AlGaIn2O6 (R3), biaxial ε∥ = +1%, (0001) plane by SevenNet-0 (machine-learned potential) => cell volume per atom 11.4 Å3/atom
GeO8Zr3 (Pmmm) by DFT-r2SCAN => cell volume per atom 10.5 Å3/atom; vs experiment: GeO8Zr3 (I-42m): volume 10.91 Å³/atom (diffraction)
NbO6RuSr2 (I4/m) by DFT-PBEsol => cell volume per atom 12.4 Å3/atom
Hf3N7Zr4 (C2/m), biaxial ε∥ = +3%, (100) plane by PET-OMat-S (machine-learned potential) => cell volume per atom 12.4 Å3/atom
SnSSe (P-3m1), at 2 GPa by DFT (LDA) => cell volume per atom 21.9 Å3/atom
TaNb3O8 (Cmmm) by DFT-PBEsol => cell volume per atom 11.7 Å3/atom
Ga3O4 (Fd-3m) by CHGNet 0.3.0 (machine-learned potential) => cell volume per atom 11.3 Å3/atom
Al3AsInSb3 (R3m) by SevenNet-l3i5 (machine-learned potential) => cell volume per atom 30.1 Å3/atom
Ni2SiZn3 (Fd-3m) by DFT-PBE => cell volume per atom 12.9 Å3/atom
Pb3Si5 (Cm) by DFT-PBEsol => cell volume per atom 24.5 Å3/atom
rhombohedral lithium metaniobate (R3c) by DFT-PBEsol => cell volume per atom 10.5 Å3/atom; vs experiment: volume 10.63 Å³/atom (293 K, diffraction)
CdO6TaV (Cm) by DFT-PBEsol => cell volume per atom 12.5 Å3/atom
PbZnSiS4 (R3m), at 1.5 GPa by PBE+D3(BJ) => cell volume per atom 21.2 Å3/atom
IrPtNi2Si4 (Pm), +2.4% biaxial strain in the (100) plane by MACE-MPA-0 (machine-learned potential) => cell volume per atom 14.0 Å3/atom
NaS3Ta (R3m), P = 2 GPa by MS2 => cell volume per atom 22.3 Å3/atom
Au5Pt6Zn (P-6m2), biaxial ε∥ = -1.6%, (10-10) plane by DFT-PBEsol => cell volume per atom 15.4 Å3/atom
BiHf2KSe6 (P4/mmm) by DFT-PBE => cell volume per atom 28.4 Å3/atom
O3-type sodium chromium oxide by DFT-PBEsol (remark: not the ground state) => cell volume per atom 10.2 Å3/atom
Al2GaInSb4 (P3m1), biaxial ε∥ = -2%, (0001) plane by DFT-PBEsol => cell volume per atom 29.5 Å3/atom
ordered AlAs0.5Sb0.5 (P4/mmm) by TPSS => cell volume per atom 21.1 Å3/atom
nickelous bromide (P-3m1) by rev-vdW-DF2 => cell volume per atom 23.2 Å3/atom; vs experiment: NiBr2 (R-3m): volume 24.21 Å³/atom (diffraction)
O6PbRu2Sr (I-42m), biaxial ε∥ = +1%, (110) plane by MACE-MPA-0 (machine-learned potential) => cell volume per atom 12.8 Å3/atom
FeCoNi2 (F-43m) by DFT-PBEsol => cell volume per atom 10.7 Å3/atom
KMo2O4 (Fd-3m) by MACE-MPA-0 (machine-learned potential) (remark: not the ground state) => cell volume per atom 15.7 Å3/atom
CsI (Fm-3m), +1.5% biaxial strain in the (001) plane by DFT-PBEsol => cell volume per atom 57.3 Å3/atom; vs experiment: unstrained CsI (Pm-3m): volume 47.62 Å³/atom (diffraction)
Si3As4 (P31c) by DFT-r2SCAN => cell volume per atom 23.3 Å3/atom
ordered Ta0.5Nb0.5C (C2/m), ε_[001] = -0.8%, uniaxial by DFT-PBEsol => cell volume per atom 10.9 Å3/atom
cubic perovskite potassium magnesium hydride, biaxial ε∥ = +0.75%, (001) plane by PBE+D3 => cell volume per atom 13.1 Å3/atom; vs experiment: unstrained KMgH3 (Pm-3m): volume 13.04 Å³/atom (diffraction)
Al2Mo (I41/amd), biaxial ε∥ = +1%, (001) plane by PET-OMAD-S (machine-learned potential) => cell volume per atom 15.0 Å3/atom
AlCu (P-6m2) by DFT-PBEsol => cell volume per atom 13.3 Å3/atom; vs experiment: AlCu (C2/m): volume 14.03 Å³/atom (diffraction)
ordered In0.5Ga0.5Sb (P3m1) by CHGNet 0.3.0 (machine-learned potential) => cell volume per atom 33.2 Å3/atom
RhCo (R-3m), at 12 GPa by DFT-PBEsol => cell volume per atom 11.7 Å3/atom